Calculated properties

HSE12 gives Ga2Al5As4Sb3 [R3m] a computed maximum bandgap in the neighbourhood of the Fermi energy of 0.763 eV and a computed electronic gap between occupied and empty levels of 0.763 eV.
MACE-MPA-0 (machine-learned potential) predicts that hexagonal Pd$_6$InSn [#187] has a Voigt–Reuss–Hill shear modulus of 42.50 GPa, a modulus of elasticity (Hill average) of 115.5 GPa, an elastic constant C$_{11}$ of 199.9 GPa, an elastic constant C$_{12}$ of 110.0 GPa, an elastic constant C$_{13}$ of 96.34 GPa and an elastic constant C$_{33}$ of 222.0 GPa.
optB88-vdW gives a neutral N-on-C antisite in Hf2CN [R3m] (28-atom cell) a density of electronic states g(E) within roughly 0.4 eV on either side of the Fermi level of 0.328 states/eV per atom.
SevenNet-0 (machine-learned potential) gives Sr4Ni4Sn2Si3Ge3 [Cm] a Voigt–Reuss–Hill shear modulus of 19.77 GPa, a modulus of elasticity (Hill average) of 54.10 GPa, a maximum zone-centre vibrational frequency of the computational cell of 296.9 cm^-1, an energy of mixing ΔE$_{mix}$ (reference states: Sr$_2$Ni$_2$SnSi$_3$ and Sr$_2$Ni$_2$SnGe$_3$, both in space group Cm) of 3.097 meV atom⁻¹, a Hill-averaged Poisson ratio of 0.368 and a v$_L$ (polycrystal) of 4.099 km s⁻¹.
WC gives Fe6Co4PdNi [P4mm] a density of electronic states g(E) within roughly 0.4 eV on either side of the Fermi level of 0.884 states/eV per atom, a spin polarisation in the vicinity of the Fermi level of -66.57 % and a highest spin moment of any atom of 2.850 μB.
LDA gives a neutral tantalum monovacancy in orthorhombic tantalum dioxyfluoride [#74] (32-site supercell) (remark: doubtful: the moment doesn't fit the electron count, so bands are partly filled on this k-mesh) a net magnetic moment of the simulation cell (spin only) of 2.627 μB and a highest spin moment of any atom of 0.571 μB.
HSE predicts that substitutional silicon on the phosphorus site (site 2 of 2) in rhombohedral Cu$_3$P$_2$O$_8$ [#146] (on 1 of 4 sublattice sites) (remark: not the ground state) has a computed electronic gap between occupied and empty levels of 0.417 eV, a net magnetic moment of the simulation cell (spin only) of 5 μB and a highest spin moment of any atom of 0.778 μB.
TM predicts that orthorhombic TiAlCoCu$_2$ [#63] (remark: doubtful: it includes the strain energy of another functional's geometry) has an E$_f$ of -0.38 eV atom⁻¹.
AK13 predicts that a neutral nitrogen monovacancy in tetragonal SrTaNO$_2$ [#108] (40-site supercell) (remark: doubtful: the moment doesn't fit the electron count, so bands are partly filled on this k-mesh) has a net magnetic moment of the simulation cell (spin only) of 1.222 μB and a highest spin moment of any atom of 0.086 μB.
GGA-PBEsol gives a (110) slab of MgIr$_8$ (parent-cubic {100} orientation, with a thickness of about 12 Å) an E$_{vac}$ − E$_F$ of 5.53 eV.
HSE gives a (111)-oriented surface of cubic IrRh$_3$ [#221] (4.4 Å thick layer) a computed band gap E$_g$ of 0.00 eV.
BLYP predicts that orthorhombic La$_4$IrZn$_3$ [#69] has a computed band gap E$_g$ of 0.00 eV.
optB88-vdW predicts that monoclinic ordered Sn$_{0.5}$Si$_{0.5}$ [#8] (remark: doubtful: it includes the strain energy of another functional's geometry) has an E$_f$ of 0.16 eV atom⁻¹.
GGA-PBEsol gives a (100)-oriented surface of tetragonal Sc$_4$SiSe$_3$ [#139] (10.8 Å thick layer) an E$_{vac}$ − E$_F$ of 3.39 eV.
r²SCAN gives a (110)-oriented surface of tetragonal cadmium silicon phosphide [#122] (6.0 Å thick layer) a valence band maximum below the vacuum level of 5.52 eV.
GGA-PBEsol predicts that tetragonal neptunium diarsenide [#129] has a unit cell dimension a of 3.908 Å, a cell parameter along the c axis of 7.913 Å, a mass density of 10.63 g/cc, an average nearest-neighbour interatomic distance of 2.798 Å and a shortest interatomic contact of 2.763 Å. As measured, NpAs2 (P4/nmm) has a = 3.93, c = 8.137 Å (diffraction).
r²SCAN predicts that tetragonal EuCo$_2$Si$_2$ [#139] has an elastic constant C$_{13}$ of 69.56 GPa, an elastic constant C$_{33}$ of 136.9 GPa, an elastic constant C$_{44}$ of 107.5 GPa, a highest spin moment of any atom of 6.711 μB, a Hill-averaged Poisson ratio of 0.189 and a v$_L$ (polycrystal) of 5.705 km s⁻¹.
HSE gives Pt substituting for Al in Nb2AlC MAX phase [P63/mmc] (1 in 8) (remark: doubtful) an energy of substitution of 0.10 eV.
TASK gives a (100)-oriented surface of monoclinic Mg$_3$Pt$_7$ [#12] (20.8 Å thick layer) an E$_{vac}$ − E$_F$ of 3.61 eV.
GGA-PBEsol gives tetragonal MnPd$_3$Ga$_2$ [#123] a bulk modulus B$_0$ of 159 GPa.
r²SCAN gives a (110)-oriented surface of tetragonal Ir$_3$PtAl$_4$ [#123] (4.1 Å thick layer) a density of electronic states g(E) within roughly 0.2 eV on either side of the Fermi level of 0.539 states/eV per atom.
GGA-PBEsol gives a neutral arsenic-on-nickel antisite defect (4-fold site) in tetragonal La$_2$PdNi$_3$As$_4$ [#115] (30-site supercell) a density of electronic states g(E) within roughly 0.4 eV on either side of the Fermi level of 0.418 states/eV per atom.
r²SCAN+rVV10 predicts that a neutral Ni vacancy (next to 2 Ni, 3 Sb and 3 Sn) in Ni3Sn2Sb2 [P1] (35-atom cell, from the pure elements) (remark: doubtful: it includes the strain energy of another functional's geometry) has a formation enthalpy of 0.82 eV.
WC gives TiSi [C2/c] a computed band gap E$_g$ of 0.00 eV. Experiment gives TiSi (Pnma) a band gap of 0 eV (metallic, no gap).
r²SCAN+D3(BJ)-ATM predicts that substitutional silicon on the arsenic site (next to 1 B) in monoclinic In$_3$B$_2$P$_2$As$_3$ [#8] (on 1 of 9 sublattice sites) has a density of electronic states g(E) within roughly 0.4 eV on either side of the Fermi level of 0.083 states/eV per atom.
PET-OMat-S (machine-learned potential) gives tetragonal Hf$_3$TaMn$_4$ [#123] a Voigt–Reuss–Hill shear modulus of 60.02 GPa, a modulus of elasticity (Hill average) of 159.4 GPa, an elastic constant C$_{11}$ of 278.2 GPa, an elastic constant C$_{12}$ of 99.66 GPa, an elastic constant C$_{13}$ of 94.27 GPa and an elastic constant C$_{33}$ of 259.2 GPa.
HSE gives a neutral Ga-on-Te antisite (site 4 of 4) in InGa4Te7 [Pmn21] (24-atom cell) a computed maximum bandgap in the neighbourhood of the Fermi energy of 0.549 eV and a computed electronic gap between occupied and empty levels of 0.000 eV.
vdW-DF-cx predicts that orthorhombic zirconium tungstate [#31] has a computed maximum bandgap in the neighbourhood of the Fermi energy of 3.401 eV and a computed electronic gap between occupied and empty levels of 3.401 eV. Experimentally, ZrW2O8 (P213) has a band gap of 4.0 eV (powder).
GGA-PBEsol gives a (100)-oriented surface of trirutile LiNbWO$_6$ (4.7 Å thick layer) a CBM depth below vacuum of 4.11 eV.
HSE gives substitutional hafnium on the copper site in L12 PtCu$_3$ (on 1 of 24 sublattice sites) a density of electronic states g(E) within roughly 0.4 eV on either side of the Fermi level of 0.199 states/eV per atom.
HSE gives a (110)-oriented surface of tetragonal Mg$_3$La$_4$Y [#123] (10.9 Å thick layer) (remark: doubtful: it includes the strain energy of another functional's geometry) a surface energy γ of 0.81 J/m².
HISS predicts that the (010) surface of AgCu3Au4Sn4 [C2/m] (13.1 Å film) has a computed band gap E$_g$ of 0.00 eV.